HSE06 predicts that eulytite (bismuth orthosilicate) has a cell volume per atom of 14.6 Å³ per atom. When it is measured, the volume is 14.38 Å³/atom (diffraction).
r²SCAN+U gives NiMgGe$_2$O$_6$ (R3, no. 146) a cell volume per atom of 9.7 Å³ per atom.